{"compound": "BeZn3TeS3", "space_group": "R3m", "method": "DFT (PBEsol)", "lowest optical phonon at the zone centre (negative if imaginary) [cm⁻¹]": 78.14, "mean electronic relative permittivity": 6.696, "long-wavelength refractive index (mean over directions)": 2.588}
{"compound": "In3Ga2N4As", "space_group": "R3m", "system": "+2.25% [0001] uniaxial strain", "method": "DFT (r2SCAN)", "remark": "without LO-TO splitting", "highest zone-center phonon frequency [cm-1]": 642}
{"compound": "ordered PbGe3.5Si0.5", "space_group": "Cm", "method": "DFT (PBEsol)", "calculated band gap [eV]": 0.00}
{"compound": "ZrZn5", "space_group": "P2/m", "method": "PET-OMAD-S (machine-learned potential)", "volume [Å³/atom]": 15.3}
{"compound": "K2CdGeSe4", "space_group": "I-42m", "method": "r2SCAN+D3(BJ)", "hole mass (harmonic mean over directions) [m_e]": 0.925}
{"compound": "CsRb3Pb4I12", "space_group": "Pm", "method": "DFT (r2SCAN)", "transverse speed of sound in a polycrystal [km/s]": 1.104, "elastic Debye temperature [K]": 103.3}
{"compound": "MgCdZnO3", "space_group": "P63mc", "method": "DFT (PBEsol)", "lowest optical phonon at the zone centre (negative if imaginary) [cm⁻¹]": 34.77}
{"compound": "Pb5C4Ge", "space_group": "I-4m2", "system": "under biaxial strain of +0.5% in the (001) plane", "method": "hybrid DFT (HSE06)", "density of states within about 0.2 eV of the Fermi level [states/eV per atom]": 0.129, "energy relative to the unstrained cell [meV/atom]": 0.427, "mean in-plane stress, positive in tension [GPa]": 0.606}
{"compound": "PdMn7", "space_group": "Fm-3m", "system": "under biaxial strain of -2% in the (001) plane", "method": "hybrid DFT (HSE06)", "calculated band gap [eV]": 0.00}
{"compound": "CuInS2", "space_group": "R3m", "method": "B3PW91", "calculated smallest direct gap [eV]": 0.330, "experimental value": "CuInS2 (I-42d): band gap = 1.53 eV (bulk)"}
{"compound": "Ga2AlN3", "space_group": "P31m", "method": "r2SCAN+D3(BJ)", "remark": "doubtful: it includes the strain energy of another functional's geometry", "formation energy [eV/atom]": -1.06}
{"compound": "Ca2IrInN", "space_group": "P4/mmm", "method": "PET-OMat-S (machine-learned potential)", "formation energy [eV/atom]": -0.58}
{"compound": "Ti3Ru3BP2", "space_group": "P-62m", "method": "r2SCAN+SOC", "remark": "doubtful: it includes the strain energy of another functional's geometry", "formation energy [eV/atom]": -1.01}
{"compound": "ordered ZnSe0.5Te0.5", "space_group": "I-42d", "method": "DFT (LDA)", "elastic constant C13 [GPa]": 50.60, "elastic constant C33 [GPa]": 86.93, "elastic constant C44 [GPa]": 39.08, "Poisson's ratio (Hill average)": 0.301, "longitudinal speed of sound in a polycrystal [km/s]": 4.196, "transverse speed of sound in a polycrystal [km/s]": 2.237}
{"compound": "Ba2LaRuO6", "space_group": "R-3", "system": "-1% [11-20] uniaxial strain", "method": "hybrid DFT (HSE06)", "remark": "not the ground state", "volume [Å³/atom]": 15.5, "experimental value": "unstrained Ba2LaRuO6 (P-1): volume = 15.59 Å³/atom (diffraction)"}
{"compound": "InGa5B2Sb8", "space_group": "R3m", "system": "-3% [11-20] uniaxial strain", "method": "hybrid DFT (HSE06)", "energy relative to the unstrained cell [meV/atom]": 6.724, "uniaxial stress, positive in tension [GPa]": -2.882}
{"compound": "In4As2PSb", "space_group": "I-4", "system": "under biaxial strain of +2% in the (001) plane", "method": "SG4", "remark": "without LO-TO splitting", "highest zone-center phonon frequency [cm-1]": 288}
{"compound": "TiAgAu", "space_group": "I4mm", "method": "rev-vdW-DF2", "remark": "doubtful: it includes the strain energy of another functional's geometry", "formation energy [eV/atom]": -0.24}
{"compound": "Ta2NbRu", "space_group": "Fm-3m", "method": "DFT (PBEsol)", "density of states within about 0.2 eV of the Fermi level [states/eV per atom]": 0.612, "mean Fermi velocity [10⁵ m/s]": 5.083, "Drude plasma energy (mean over directions) [eV]": 5.899, "resistivity times mean free path, ρλ (mean over directions) [10⁻¹⁶ Ω m²]": 9.266}
{"compound": "Sr2SeF2", "space_group": "I4/mmm", "method": "PET-MAD-S 1.6+D3(BJ) (machine-learned potential)", "formation energy [eV/atom]": -3.53}
{"compound": "Al4P2AsSb", "space_group": "P3m1", "method": "DFT (PBEsol)", "formation energy [eV/atom]": -0.37}
{"compound": "MgScZr2C", "space_group": "P4/mmm", "method": "DFT (r2SCAN)", "phonon-limited resistivity at 300 K [μΩ cm]": 37.7}
{"compound": "VRuIrGa", "space_group": "F-43m", "method": "DFT (PBEsol)", "remark": "without LO-TO splitting", "highest zone-center phonon frequency [cm-1]": 224}
{"compound": "Hg5ZnS5Te", "space_group": "Cm", "method": "hybrid DFT (HSE06)", "calculated smallest direct gap [eV]": 0.698, "hole mass (harmonic mean over directions) [m_e]": 0.336}